DFT results

Bi3Al3Cd2ZnSe3 (Cm); r²SCAN (remark: without LO-TO splitting); highest phonon wavenumber at q = 0 (without LO–TO splitting) 336 1/cm
Zn4SSeTe2 (P3m1); SevenNet-l3i5 (machine-learned potential) (remark: without LO-TO splitting); highest phonon wavenumber at q = 0 (without LO–TO splitting) 287 1/cm
SrCaPt3Zn (R3m), at 5 GPa; PET-OMAD-S (machine-learned potential); volume per atom 18.0 Å^3/atom
PbSi6C (P-42m); vdW-DF2; density of states within about 0.2 eV of the Fermi energy 0.153 states/eV per atom
AlInAu2Pt2Ti2 (P-4m2); PBEsol (remark: without LO-TO splitting); highest phonon wavenumber at q = 0 (without LO–TO splitting) 288 1/cm
monoclinic germanium arsenide (C2/m); r²SCAN+D3(BJ); calculated Eg 0.66 eV [measured: band gap 0.8 eV (monoclinic layered, single crystal, 77 K, scanning tunnelling spectroscopy)]
SnGeO4 (I-4m2), -2.4% biaxial strain in the (001) plane, other dimensions held; rigid-ion Morse (force field); E_strained − E_unstrained 23.51 meV/atom; average in-plane normal stress (+ tensile, − compressive) -14.39 GPa
LiO (P42/mnm), -1.6% uniaxial strain along [100]; PET-OMat-S (machine-learned potential) (remark: without LO-TO splitting); highest phonon wavenumber at q = 0 (without LO–TO splitting) 842 1/cm [measured: unstrained LiO (P63/mmc): highest zone-centre phonon 790 cm⁻¹ (powder, Raman)]